First-principles data

orthorhombic Ni$_{2}$In [Pnma], uniaxially strained by +0.5% along [001]; PBEsol; cell volume per atom 13.4 Å^3/atom; vs measured: unstrained Ni2In (P63/mmc): volume = 13.56 Å³/atom (diffraction)
hexagonal NaCaLuH$_{6}$ [P$\bar{6}$]; PET-OMat-S+D3(BJ) (machine-learned potential); cell volume per atom 10.4 Å^3/atom
beta-tetrathiafulvalene (C$_{6}$H$_{4}$S$_{4}$), P = 1 GPa; r2SCAN+D3(BJ); cell volume per atom 13.2 Å^3/atom; vs measured: C6H4S4 (P-1) at ambient pressure: volume = 14.46 Å³/atom (100 K, diffraction)
n = 2 Ruddlesden–Popper Ba$_{3}$Hf$_{2}$S$_{7}$; SevenNet-0 (machine-learned potential); cell volume per atom 26.8 Å^3/atom
SrB2PtO6 [R-3]; SevenNet-0 (machine-learned potential); cell volume per atom 11.9 Å^3/atom
orthorhombic Sr$_{4}$AuZn$_{3}$ [Pmm2], -1% (001) biaxial strain; r2SCAN; cell volume per atom 30.6 Å^3/atom
cubic Ba$_{2}$ScAuSe$_{6}$ [Fm$\bar{3}$m]; PBEsol; cell volume per atom 26.8 Å^3/atom
orthorhombic Ba$_{3}$Ti$_{2}$O$_{7}$ [Imm2], -1% (010) biaxial strain; PET-MAD-S 1.6+D3(BJ) (machine-learned potential); cell volume per atom 14.0 Å^3/atom
trigonal NaLiZnTe$_{2}$ [P3m1], +1.5% (0001) biaxial strain; r2SCAN; cell volume per atom 26.7 Å^3/atom
trigonal FeSn$_{2}$C$_{6}$P$_{6}$ [P$\bar{3}$1m]; LDA; cell volume per atom 19.6 Å^3/atom
rhombohedral Ti$_{2}$ScN [R$\bar{3}$m]; MACE-MPA-0 (machine-learned potential); cell volume per atom 15.0 Å^3/atom
cubic NaLaCo$_{4}$O$_{8}$ [F$\bar{4}$3m]; CHGNet 0.3.0 (machine-learned potential); cell volume per atom 12.3 Å^3/atom
cubic CaSiSe$_{3}$ [Pm$\bar{3}$m]; PBEsol; cell volume per atom 22.8 Å^3/atom
orthorhombic IrCuAl$_{2}$ [Cmme], P = 1.5 GPa; r2SCAN; cell volume per atom 13.2 Å^3/atom
orthorhombic Sc$_{2}$IrCoGa$_{4}$ [Amm2], +1% (001) biaxial strain; SevenNet-0 (machine-learned potential); cell volume per atom 16.5 Å^3/atom
hexagonal BaSrNH [P6$_{3}$mc]; r2SCAN+D3(BJ); cell volume per atom 21.7 Å^3/atom
orthorhombic Ba$_{2}$Bi$_{2}$S$_{7}$ [Imma]; MACE-MPA-0 (machine-learned potential); cell volume per atom 29.0 Å^3/atom
rhombohedral Co$_{2}$Pt$_{2}$Ni$_{3}$ [R$\bar{3}$m], uniaxially strained by -2.4% along [1$\bar{1}$00]; PET-OMat-S (machine-learned potential); cell volume per atom 12.4 Å^3/atom
trigonal Ni$_{2}$Au$_{3}$CuSn$_{6}$ [P$\bar{3}$1m]; PBEsol; cell volume per atom 19.5 Å^3/atom
trigonal Cd$_{3}$Mg$_{2}$Cu$_{2}$As$_{4}$ [P$\bar{3}$m1]; SevenNet-l3i5 (machine-learned potential); cell volume per atom 20.5 Å^3/atom
GeSi7C2 [Imm2], at 1.5 GPa; HSE12s; cell volume per atom 15.4 Å^3/atom
cubic TiV$_{4}$Mo [F$\bar{4}$3m]; OFR2; cell volume per atom 14.2 Å^3/atom
tetragonal Ag$_{4}$La$_{3}$SbO$_{4}$S$_{4}$ [I4mm]; PBEsol; cell volume per atom 17.6 Å^3/atom
tetragonal Ru$_{2}$CoPt$_{4}$Cu [P4/mmm], -1% (001) biaxial strain; r2SCAN (remark: doubtful); cell volume per atom 14.0 Å^3/atom
trigonal ordered Cs$_{1.5}$Rb$_{1.5}$Bi [P3m1], -0.8% (0001) biaxial strain; r2SCAN; cell volume per atom 54.5 Å^3/atom
orthorhombic Fe$_{2}$Pd$_{3}$Pt$_{2}$Ni [Amm2], uniaxially strained by -3% along [010]; MACE-MPA-0 (machine-learned potential); cell volume per atom 14.1 Å^3/atom
triclinic CrV$_{2}$S$_{4}$ [P$\bar{1}$]; SevenNet-0 (machine-learned potential); cell volume per atom 15.4 Å^3/atom
orthorhombic MgInF$_{5}$ [Immm]; r2SCAN; cell volume per atom 13.6 Å^3/atom
Mo2NiPt [Pmm2], at 2 GPa; SevenNet-0 (machine-learned potential); cell volume per atom 14.4 Å^3/atom
cubic Rb$_{2}$HgF$_{6}$ [Fm$\bar{3}$m]; r2SCAN; cell volume per atom 17.7 Å^3/atom
C14 YOs2 [P63/mmc], +1.2% biaxial strain in the (0001) plane; PET-OMAD-S (machine-learned potential); cell volume per atom 17.7 Å^3/atom
orthorhombic Mg$_{3}$In$_{2}$Pb$_{3}$ [Immm]; SG4; cell volume per atom 25.3 Å^3/atom